Within DFT-PBEsol, CsBaBr3 in Pnma is found to have a volume of 39.9 Å^3/atom.

IrAg7 in Fm-3m (-1.5% equibiaxial strain in (001)) was studied in DFT-PBEsol, where its volume equals 16.1 Å^3/atom.

When unstrained SiC (27-layer polytype, R3m) is measured, the volume is 10.34 Å³/atom (diffraction). Within MACE-MPA-0 (machine-learned potential), 27R-carborundum in R3m (uniaxial strain ∥ [1-100]: +3%) is found to have a volume of 10.8 Å^3/atom.

Within HSE12s, Ti2SiC in R3m is found to have a volume of 12.6 Å^3/atom.

In2PbBr6 in R3 was studied in r2SCAN+D3(BJ), where its volume equals 36.1 Å^3/atom.

Experimentally, Mn3Sn (P63/mmc) has a volume of 15.77 Å³/atom (diffraction). Mn3Sn in Fm-3m was studied in r2SCAN+rVV10 (remark: not the ground state), where its volume equals 16.0 Å^3/atom.

Measurements on MoIr (Pmma) find a volume of 14.64 Å³/atom (diffraction). MoIr in P-6m2 was studied in PET-MAD-S 1.6 (machine-learned potential), where its volume equals 14.8 Å^3/atom.

Within TM, NbZrCN in R3m is found to have a volume of 11.6 Å^3/atom.

Within DFT-PBEsol, Ca2VO3 in Immm is found to have a volume of 11.8 Å^3/atom.

Measurements on PbO2 (P42/mnm) find a volume of 13.88 Å³/atom (diffraction). Within DFT (LDA), PbO2 in Fm-3m is found to have a volume of 12.2 Å^3/atom.

Within r2SCAN+rVV10, Na2AgCl3 in Immm (+1% equibiaxial strain in (001)) is found to have a volume of 21.5 Å^3/atom.

SnTaNbO6 in Cm (+0.5% equibiaxial strain in (001)) was studied in Hartree-Fock (remark: doubtful: it relaxed to a cell whose proportions differ from the given one's by over 8%), where its volume equals 16.9 Å^3/atom.